cubic SnSSe (space group F-43m), substitutional Br on the S site, 1/16 substitution by vdW-DF-cx (remark: doubtful: it includes the strain energy of another functional's geometry) => substitution energy -0.70 eV
Hf5ZrN6 (space group R32), neutral Zr vacancy, 48-atom cell, from the pure elements by DFT-r2SCAN => defect formation energy 3.57 eV
hexagonal Ta4NbVN6 (space group P-6), neutral Ta vacancy (site 2 of 3), vs. pure elements, 36 atoms/cell by DFT-PBEsol => defect formation energy 5.23 eV
hexagonal CuAuO2 (10-10) surface (space group P63/mmc), film thickness 7.7 Å by HISS => net moment 0.06 μB per atom
tetragonal Ba2MgAg7 (space group P-4m2), substitutional Ca on the Mg site, 1/4 substitution by PET-OMat-S (machine-learned potential) => substitution energy -0.17 eV
SrIr2As2 (space group I4/mmm) by PET-OMat-S (machine-learned potential) => energy of formation -0.60 eV per atom
ScMo2Al2In2 (space group Imm2) by rVV10 => density of states within about 0.4 eV of the Fermi level 0.547 states/eV per atom
Sc3Ir2Zn (space group P4/mmm) by DFT-r2SCAN => lattice constant a 3.204 Å, lattice constant c 10.03 Å, density 9.429 g/cm³, mean distance to the nearest neighbour 2.792 Å, shortest distance between two atoms 2.769 Å
Mo5Ir4Ni (space group P4/mmm) by DFT-r2SCAN => energy of formation -0.23 eV per atom
V7Ni (space group Im-3m), neutral Ni vacancy, 32-atom cell by DFT-r2SCAN => density of states within about 0.4 eV of the Fermi level 1.230 states/eV per atom
cubic IrPTe (0 0 1) surface (space group P213), film thickness 12.0 Å by HISS => calculated smallest direct gap 1.099 eV
hexagonal LaPd6Si4 (space group P-6m2) by HSE12s => density of states within about 0.4 eV of the Fermi level 0.375 states/eV per atom
orthorhombic Al7P6As (space group Imm2), neutral Al-on-P antisite defect (site 2 of 3), vs. pure elements, 28 atoms/cell by DFT (LDA) (remark: doubtful: it includes the strain energy of another functional's geometry) => defect formation energy 4.20 eV
rhombohedral InGaZnO4 (space group R3m), substitutional Mg on the Ga site, 1/4 substitution by r²SCAN+rVV10 => net spin moment of the cell 0.996 μB, largest spin moment on one atom 0.163 μB
YAgSeTe (space group Cmm2), neutral Se vacancy, 32-atom cell by DFT-PBEsol => calculated widest gap near the Fermi level 0.809 eV, calculated gap between filled and empty levels 0.809 eV
3R-CuGaO2 by DFT-PBEsol => calculated smallest direct gap 1.659 eV [experimental value: CuGaO2 (Pna21): band gap = 1.47 eV (powder, diffuse reflectance absorption edge)]
Ba2ZnAl (space group R3m), Ge substituting for Al, 1 in 7 by DFT-r2SCAN => density of states within about 0.4 eV of the Fermi level 0.927 states/eV per atom
rhombohedral MnHfF6 (space group R-3) by PBEsol+U (remark: doubtful) => hole mass (harmonic mean over directions) 1.671 m_e
MnTeMoO6, substitutional Cl on the O site (3-fold site) in a sheet, 1/24 substitution by HSE03 (remark: not the ground state; doubtful) => calculated widest gap near the Fermi level 1.378 eV
MgY3N (space group Pm-3m), neutral Mg-on-Y antisite, 40-atom cell, from the pure elements by AM05 (remark: doubtful: it includes the strain energy of another functional's geometry) => defect formation energy 1.02 eV
tetragonal In2GaAl2Sb5 (1 0 0) surface (space group I-4m2), film thickness 8.9 Å by DFT-r2SCAN => calculated band gap 0.85 eV
Bi2O2S (space group Pnnm), (100) surface, 7.6 Å film by r²SCAN+rVV10 => surface energy 0.74 J/m²
monoclinic Ge6S3Se2Te (space group Cm), substitutional Al on the Ge site (next to 4 S, 1 Se and 1 Te), with 5.56% aluminum by DFT-HSE06 => calculated gap between filled and empty levels 0.000 eV
orthorhombic Ba2SrGe6 (space group Immm) by PET-OMat-S (machine-learned potential) (remark: without LO-TO splitting) => top optical phonon 251 cm⁻¹